compound  symmetry  system  functional  remark  result  expt.
Ti2Cu3Al intermetallic  P63/mmc  Sn dopant on an Al site (Sn_Al), 1-in-6 replacement  WC  -  density of states within about 0.4 eV of the Fermi level 0.828 states/eV per atom; spin polarisation near the Fermi level 20.42 %; net spin moment of the cell 16.69 μB; largest spin moment on one atom 1.189 μB  -
Sc3AgAl3Ge2  P31m  neutral Sc-on-Al antisite, 27-atom cell  MN12-SX  -  density of states within about 0.4 eV of the Fermi level 0.399 states/eV per atom  -
Cu2CdSiS4  Pmn21  Ga substituting for Cd, 1 in 4  PBEsol+D3(BJ)  doubtful: the moment doesn't fit the electron count, so bands are partly filled on this k-mesh  net spin moment of the cell 0.809 μB; largest spin moment on one atom 0.166 μB  -
CaPt2B2C  I4/mmm  neutral Pt-on-B antisite, 30-atom cell  r²SCAN  -  density of states within about 0.4 eV of the Fermi level 0.241 states/eV per atom  -
Mo3S5Te  Cm  2D form, N = 2 layers  optB86b-vdW  doubtful  ionization energy 4.71 eV  -
Ba2Nb2O7  C2/m  -  r²SCAN  -  electron effective mass 0.58 electron masses  -
AgHg2InS4 (silver mercury indium sulfide)  I-42m  -  mBEEF  -  formation energy -0.35 eV per atom  -
ordered Sn0.1Ge0.3Si0.6  Imm2  neutral interstitial O (O_i), 30-site supercell  M06-SX  -  computed widest gap near the Fermi level 0.708 eV; computed gap between filled and empty levels 0.708 eV  -
Sr6ZnIn  C2/m  neutral Sr vacancy (12-fold site), 32-atom cell  HSE06  doubtful: the average over energy may be far from the value at the Fermi level itself, and can even change the other way  density of states within about 0.4 eV of the Fermi level 0.768 states/eV per atom  -
VWIrRh5 intermetallic  Amm2  -  HSE12s  -  computed band gap 0.00 eV  -
Ga4AlAs3Sb2  Cm  -  HSE06  -  computed widest gap near the Fermi level 0.361 eV; computed gap between filled and empty levels 0.361 eV  -
ordered Mg0.5Zn0.5Se  Cmmm  -  PET-OMAD-S (machine-learned potential)  -  volume 25.5 Å³ per atom  -
Ti3SiO  Cmcm  Br dopant on an O site (Br_O), 1-in-6 replacement  GGA-PBEsol  -  density of states within about 0.4 eV of the Fermi level 0.577 states/eV per atom  -
Rb4IrO4 (rubidium iridium oxide)  C2/m  (010) slab, 12.9 Å thick layer  GGA-PBEsol  -  work function 2.91 eV  -
MgPtO3 (magnesium platinum oxide)  R3c  Zn dopant on a Mg site (Zn_Mg), 1-in-8 replacement  r²SCAN  -  lattice constant a 5.161 Å; lattice constant c 13.72 Å; mean distance from the doped site to its 6 nearest neighbours 2.102 Å; change in volume per atom 0.223 %  -
lanthanum diselenide  C2/m  S dopant on a Se site (S_Se) (next to 4 La and 1 Se), 1-in-16 replacement  PBEsol0  -  computed widest gap near the Fermi level 2.621 eV; computed gap between filled and empty levels 2.621 eV  LaSe2 (P21/c): band gap = 1.06 eV (film, optical transmission)
Ti5O  C2/c  neutral Ti vacancy (site 2 of 3), 36-atom cell, Ti-rich  r²SCAN  -  formation energy 2.75 eV  -
NbFeNiGa intermetallic  I-4m2  (100) slab, 5.8 Å thick layer  r2SCAN+rVV10  -  work function 4.34 eV  -
SrZnSn intermetallic  P63/mmc  Mg dopant on a Zn site (Mg_Zn), 1-in-8 replacement  r2SCAN+D3(BJ)-ATM  -  density of states within about 0.4 eV of the Fermi level 0.229 states/eV per atom  -
ordered Ga0.5Al0.5As0.875Sb0.125  Cm  neutral As vacancy (V_As) (site 7 of 7), 32-atom supercell, referenced to the pure elements  r2SCAN+D4  doubtful: it includes the strain energy of another functional's geometry  formation energy 4.09 eV  -
Ba8Sr6Ir intermetallic  R-3  neutral Sr vacancy (V_Sr), 30-site supercell  r²SCAN  -  mean outward shift of the defect site's first shell of neighbours -0.011 Å; largest shift of a host atom 0.151 Å  -
w-indium(III) nitride  -  Se dopant on an In site (Se_In), 1-in-24 replacement  HSE06  -  substitution energy 4.77 eV  -
MoP  I41md  -  LDA  doubtful: it includes the strain energy of another functional's geometry  formation energy -0.72 eV per atom  -
BaCdBiF (barium cadmium bismuth fluoride)  P4/nmm  -  GAM  -  electron effective mass 0.19 electron masses  -